With r2SCAN, of the electrons alone, at long wavelengths, we obtain for cubic caesium lithium molybdate a real part of the refractive index of 1.570 and a Δn of 0.000. Calculations on InHSe2 (Cmc21, No. 36) with G0W0@r2SCAN (with r2SCAN's spin-orbit coupling added) yield a calculated minimum direct band gap (G0W0+SOC) of 2.24 eV and a calculated G0W0+SOC direct–fundamental gap difference of 0.00 eV. Calculations on PtTl2Bi2 (P4bm, No. 100) with r2SCAN+rVV10 yield a net magnetic moment μ of 0.00 μ_B/atom. With r2SCAN+U, harmonic, we obtain for lithium nickel dioxide (P21/c, No. 14) a lowest optical phonon frequency at Γ from r2SCAN+U (negative if imaginary) of 169 cm^-1, a max. phonon frequency at q = 0 (r2SCAN+U, without NAC) of 580 cm^-1, a lowest phonon frequency at cell-doubling wave vectors (r2SCAN+U, negative if imaginary) of 116 cm^-1, a lowest phonon frequency ω_min in r2SCAN+U (negative if imaginary, otherwise set to 0) of 0 cm^-1, a maximum phonon frequency (r2SCAN+U) of 610 cm^-1 and a r²SCAN+U mean phonon frequency ⟨ω⟩ of 379 cm^-1. Experiment gives LiNiO2 (R-3m) a highest zone-centre phonon of 545 cm⁻¹ (powder, Raman scattering). With a learned potential, at 300 K with vibrations, on a structure that the potential relaxed and DFT didn't, we obtain for Ca3Pd2Zn4Ga5 (Immm) a volume at 300 K from a machine-learned potential including vibrational effects of 18.66 Å³/atom. With DFT (PBEsol), we obtain for PdCu2 (I4/mmm, No. 139) (wavelength: 850, thickness: 10) a b* of 4, a chroma of 4, a planar-surface α_s of 32 %, a daylight transmittance at a film thickness of 10 nm of 28 %, a hyperbolic window width ΔE of 0.00 eV and a reflectance difference between polarizations at 850 nm of 2 points. Calculations on Mg3IrAl5 (P-62m) with r2SCAN meta-GGA yield a heat of formation of -0.26 eV/atom. Calculations on ScBr2 (P-3m1) (wavelength: 633, thickness: 10) with r2SCAN+rVV10, from the optical spectrum yield a conduction-electron plasma energy of 2.99 eV. With Boltzmann equation in r2SCAN, we obtain for Li4BaP2 (R-3m, No. 166) a r2SCAN BTE lattice thermal conductivity at 300 K, averaged over x, y and z of 3.13 W m-1 K-1. With an optimally tuned hybrid with spin-orbit coupling, we obtain for Ca3PbSe4 (I4/mmm, No. 139) a calculated energy band gap of 1.33 eV. With r2SCAN+rVV10, we obtain for Hg5Cd3Se4 (P3m1, No. 156) a hyperbolic window width ΔE of 0.11 eV, a chroma of 13, a L* of 67, an a* of 9, a b* of -9 and a lowest principal plasma energy of 0.61 eV. Calculations on Zr2Nb3Se (P4/nmm, No. 129) with anisotropic Eliashberg theory in r2SCAN yield a T_c (anisotropic Eliashberg, r2SCAN) of 12.5 K. With r2SCAN+rVV10, we obtain for Cs2ThCl6 (P-3m1, No. 164) a density of 4.01 g/cm3, an energy above the convex hull of competing phases of -80 meV per atom and a cohesive energy of 4.31 eV/atom. With r2SCAN+rVV10, we obtain for NbSeS2 (P-1, No. 2) a volume per atom of 20.1 Å³/atom. Calculations on Ti2TaC3 (Immm, No. 71) with r2SCAN meta-GGA yield a net magnetic moment μ of 0.00 μ_B/atom. Calculations on CaPd2Au (P4/mmm, No. 123) with r2SCAN meta-GGA yield a r2SCAN square-wire resistivity ρ (w = 8 nm, T = 300 K) of 20.1 μΩ·cm. Calculations on Ni4Zn3Ge (Im-3m, No. 229) with r2SCAN meta-GGA yield a planar-surface α_s of 38 %, a Q_LSP (−ε′/ε″) at 633 nm of 0.25, a 633 nm reflectivity of 52 %, a daylight transmittance at a film thickness of 10 nm of 37 %, a reflectance difference between polarizations at 633 nm of 0 points and a plasma frequency anisotropy ω_p,mid/ω_p,max along the principal axes of 1. With r2SCAN meta-GGA, we obtain for SrCd2Sb2 (P-3m1, No. 164) a density of 6.00 g/cm3, an energy above the convex hull of competing phases of -66 meV per atom and a cohesive energy of 2.46 eV/atom. Calculations on Sr7Tl6Br2 (I4/mmm, No. 139) with r2SCAN meta-GGA yield a heat of formation of -0.86 eV/atom. Calculations on LiSr3NbO6 (R-3c, No. 167) with HSE06 hybrid DFT yield a static k value of 29.1. With r2SCAN meta-GGA, we obtain for BaAuSnBi (Cmcm, No. 63) a density of 8.81 g/cm3, an energy above the convex hull of competing phases of 28 meV per atom, a cohesive energy of 3.42 eV/atom and a N(E_F) of 0.41 per eV per atom. Calculations on KPH2Se2 (C2/c, No. 15) with HSE06 hybrid DFT yield a calculated E_g^dir of 3.51 eV and a calculated band gap in the presence of spin-orbit coupling of 3.49 eV. With r2SCAN meta-GGA, we obtain for Ra2BaAu2 (P4/mbm, No. 127) a density of 8.26 g/cm3, an energy above the convex hull of competing phases of 32 meV per atom, a cohesive energy of 2.96 eV/atom and a N(E_F) of 0.36 per eV per atom. With r2SCAN meta-GGA, we obtain for RaBeO2 (Cmce) a heat of formation of -2.80 eV/atom. With r2SCAN meta-GGA, we obtain for γ′-divanadium pentoxide (Pnma, No. 62) (spin-paired calculation) a calculated energy band gap of 1.97 eV. In experiments on V2O5 (orthorhombic layered (Pmmn)), the optical gap is 2.38 eV (optical reflectance). With r2SCAN+U, we obtain for CaCoSi2O6 pyroxene a heat of formation of -2.89 eV/atom. Calculations on Th2O2NF (R-3m) (temperature: 300) with DFT (PBEsol) yield a PBEsol-BTE ratio of four-phonon to total scattering for heat-transporting modes at T = 300 K of 4 % and a thermal-conductivity-weighted median phonon mean free path Λ_50 at 300 K (Boltzmann transport, PBEsol) of 36.1 nm. Calculations on K2CdI2F2 (I4/mmm, No. 139) with HSE06 hybrid DFT yield a calculated E_g^dir of 3.74 eV. With HSE06+D3, we obtain for ZnAlSbBr2 (C2221) a heat of formation of -0.61 eV/atom. With r2SCAN meta-GGA, we obtain for TlPt3O4 (Fm-3m) a heat of formation of -0.68 eV/atom. Calculations on SrNiCuGe (R3m, No. 160) with DFT (PBEsol) yield a density of 6.09 g/cm3 and a N(E_F) of 0.51 per eV per atom. With r2SCAN meta-GGA, we obtain for LaAlH2 (Cmcm, No. 63) a density of 4.78 g/cm3, a cohesive energy of 3.60 eV/atom and a N(E_F) of 0.131 per eV per atom.